KMgBi (space group P4/nmm, tetragonal)
functional: WC
calculated Eg (direct): 0.482 eV
experiment: band gap = 0.02 eV (single crystal, 5.2 K, scanning tunnelling spectroscopy)

beta-Bi2Pd, -1.2% strain applied along the [110] axis
functional: DFT-LDA
remark: without LO-TO splitting
top zone-centre optical mode: 112 1/cm

Pb2ZrTiO6 (space group Amm2), +2% uniaxial strain along [100], other dimensions held
functional: DFT-LDA
calculated Eg (direct): 2.174 eV

SrCaRu2O6 (space group I-42m), -2% uniaxial strain along [100]
functional: DFT-LDA
mean atomic volume: 11.2 Å³ per atom

Hf4CN (space group I-4m2, tetragonal), (001)-plane biaxial strain: -1.5%
functional: DFT (PBEsol)
remark: doubtful
strain energy Es: 10.10 meV per atom

Hf4Se3S5, two-dimensional crystal, biaxial in-plane strain ε = -2.4%
functional: RPBE
ionisation energy: 5.51 eV

PdCo2NiSi8 (space group C2/m)
functional: r2SCAN meta-GGA
average DOS within approximately ±0.4 eV of the Fermi level: 0.181 states/eV per atom

LaCrGe3 (space group P63/mmc, hexagonal)
functional: DFT (PBEsol)
mean atomic volume: 18.4 Å³ per atom
experiment: volume = 19.20 Å³/atom (295 K, diffraction)

Dy2Ti3Ni9As7 (space group P-6, hexagonal)
functional: DFT (PBE)
heat of formation: -0.78 eV per atom

MnFeBr4, two-dimensional crystal, uniaxially strained in-plane by +4%, normal to a shortest lattice vector
functional: DFT (PBE)
net spin moment: 1.50 μB/atom

BaCaTi2O6 (space group P4mm), +1% uniaxial strain along [110]
functional: MACE-MPA-0 (machine-learned potential)
strain energy Es: 0.661 meV per atom
tension-positive uniaxial stress: 1.696 GPa

CeIr2Ga2 (space group I4/mmm, tetragonal)
functional: DFT (PBEsol)
remark: doubtful
average DOS within approximately ±0.2 eV of the Fermi level: 1.193 states/eV per atom
near-EF spin polarization: 43.06 %

Ti2NbTa2C5 (space group R3m, rhombohedral), -2.25% [0001] uniaxial strain, lateral dimensions fixed
functional: r2SCAN meta-GGA
mean nearest-neighbour (NN) spacing: 2.187 angstrom
shortest C nearest-neighbour distance: 2.168 angstrom
longest C–neighbour distance in the first coordination sphere: 2.221 angstrom

Hf2SnGeO8 (space group Cmmm, orthorhombic)
functional: PBE0@PBE
calculated Eg (direct): 4.557 eV

vacancy-ordered double perovskite cesium tellurium chloride, -2.4% strain applied along the [110] axis
functional: PET-MAD-S 1.6 (machine-learned potential)
mean atomic volume: 32.2 Å³ per atom
experiment: unstrained Cs2TeCl6 (Fm-3m): volume = 31.65 Å³/atom (diffraction)

Li2MnFeO4 (space group P2, monoclinic), +0.75% strain applied along the [010] axis
functional: DFT (PBEsol)
largest local magnetic moment (spin contribution): 3.574 μ_B
strain energy Es: 0.150 meV per atom
tension-positive uniaxial stress: 0.956 GPa